DFT results

| compound | space group | case | observed | method | remark | highest zone-center phonon [cm⁻¹] |
|---|---|---|---|---|---|---|
| rhombohedral tetraaluminium tricarbide | R$\bar{3}$m, #166 | - | highest zone-centre phonon = 864.4 cm⁻¹ (powder, Raman) | PBEsol | without LO-TO splitting | 860 |
| tetragonal ordered In$_{0.75}$Ga$_{0.25}$P | P$\bar{4}$m2, #115 | - | - | PBEsol | without LO-TO splitting | 342 |
| cubic Ti$_3$InGe | Pm$\bar{3}$m, #221 | - | - | PET-OMAD-S (machine-learned potential) | without LO-TO splitting | 477 |
| tetragonal GaAl$_2$P$_2$As | I$\bar{4}$m2, #119 | - | - | BLYP+D3 | without LO-TO splitting | 436 |
| 3C-carborundum | - | - | highest zone-centre phonon = 797.5 cm⁻¹ (3C (zinc blende), 292 K, FTIR reflectance) | PBEsol | without LO-TO splitting | 788 |
| CdBeSSe | P3m1 | - | - | PET-OMAD-S (machine-learned potential) | without LO-TO splitting | 516 |
| TaW3 | Cmmm | - | - | PET-MAD-S 1.6 (machine-learned potential) | without LO-TO splitting | 189 |
| rhombohedral SrCAs$_2$ | R$\bar{3}$m, #166 | - | - | rev-vdW-DF2 | without LO-TO splitting | 1054 |
| hexagonal diamond elemental silicon | - | applied [1$\bar{1}$00]–[11$\bar{2}$0] shear of +1.5% | unstrained Si (4-layer polytype, P63/mmc): highest zone-centre phonon = 516 cm⁻¹ (powder, Raman at room temperature) | modified Tersoff (force field) | without LO-TO splitting | 618 |
| cubic potassium fluoride | Fm$\bar{3}$m, #225 | (001) in-plane biaxial strain of +1% | unstrained KF (Fm-3m): highest zone-centre phonon = 185.8 cm⁻¹ | PBEsol | without LO-TO splitting | 191 |
| tetragonal VZrTiN$_3$ | I4mm, #107 | - | - | PET-OMAD-S (machine-learned potential) | without LO-TO splitting | 652 |
| wurtzite magnesium monoxide | P6$_3$mc, #186 | - | MgO (rocksalt, Fm-3m): highest zone-centre phonon = 401 cm⁻¹ (powder, IR absorption) | PBEsol | without LO-TO splitting | 520 |
| cubic aluminium antimonide | F$\bar{4}$3m, #216 | - | highest zone-centre phonon = 319 cm⁻¹ (infrared reststrahlen reflectivity) | PBEsol | without LO-TO splitting | 312 |
| tetragonal TaCo$_2$Al | P4/mmm, #123 | - | - | PBEsol | without LO-TO splitting | 349 |
| orthorhombic RuW$_2$MoC$_4$ | Pmm2, #25 | - | - | SevenNet-0 (machine-learned potential) | without LO-TO splitting | 676 |
| gray tin (elemental tin) | - | +1% (001) biaxial strain, out-of-plane dimension fixed | Sn (diamond cubic (alpha-Sn), Fd-3m): highest zone-centre phonon = 198 cm⁻¹ (film, 300 K, Raman spectroscopy) | GFN1-xTB (tight binding) | without LO-TO splitting | 210 |
| TiSiC2 | P-4m2 | - | - | MACE-MPA-0 (machine-learned potential) | without LO-TO splitting | 635 |
| InAl3As4 | R3m | - | - | PBEsol | without LO-TO splitting | 371 |
| tetragonal RbSe$_2$ | I4/mmm, #139 | - | - | PBEsol | without LO-TO splitting | 317 |
| cubic ordered Ta$_{0.5}$Nb$_{0.5}$Mo | Fm$\bar{3}$m, #225 | - | - | PET-OMat-S (machine-learned potential) | without LO-TO splitting | 241 |
| rock-salt sodium fluoride | Fm$\bar{3}$m, #225 | - | highest zone-centre phonon = 250.5 cm⁻¹ | PBEsol | without LO-TO splitting | 243 |
| WC-type niobium(III) nitride | - | (11$\bar{2}$0) in-plane biaxial strain of -2% | - | PET-OMAD-S (machine-learned potential) | without LO-TO splitting | 575 |
| NiAl5 | P4/mmm | - | - | PBEsol | without LO-TO splitting | 315 |
| tetragonal AlCoCu$_2$ | P4mm, #99 | - | - | EAM (force field) | doubtful: it relaxed to a cell whose proportions differ from the given one's by over 8%; without LO-TO splitting | 284 |
| cubic boron monoarsenide | - | +1.2% axial strain in the [111] direction | unstrained BAs (zinc blende, F-43m): highest zone-centre phonon = 698 cm⁻¹ (single crystal, 294 K, Raman spectroscopy) | PET-MAD-S 1.6 (machine-learned potential) | without LO-TO splitting | 674 |
| ScGaN2 | P3m1 | at 15 GPa | - | PBEsol | without LO-TO splitting | 696 |
| RbBiS2 | R-3m | - | - | PBEsol | without LO-TO splitting | 250 |
| fluorite-type cobalt disilicide | Fm$\bar{3}$m, #225 | +0.75% axial strain in the [001] direction | - | GFN1-xTB (tight binding) | without LO-TO splitting | 337 |
| trigonal TaNb$_2$C$_3$ | P$\bar{3}$m1, #164 | - | - | PET-MAD-S 1.6 (machine-learned potential) | without LO-TO splitting | 564 |
| hexagonal ordered Zr$_{0.5}$Hf$_{0.5}$N | P$\bar{6}$m2, #187 | - | - | MACE-MPA-0 (machine-learned potential) | without LO-TO splitting | 605 |
| hexagonal niobium diboride | - | +2% (11$\bar{2}$0) biaxial strain, out-of-plane dimension fixed | - | PBEsol | without LO-TO splitting | 786 |
| antiperovskite Ca$_3$NBi | Pm$\bar{3}$m, #221 | - | - | PET-OMAD-S (machine-learned potential) | without LO-TO splitting | 312 |